Calculated properties

Within GFN1-xTB (tight binding), Ga4Al3P7 [R3m] (+1% biaxial strain in the (0001) plane) is found to have a V/N of 22.3 Å³/atom. Within PBEsol, rock-salt HfN [Fm-3m] is found to have a V/N of 11.5 Å³/atom. Experimentally, it has a volume of 11.53 Å³/atom (diffraction).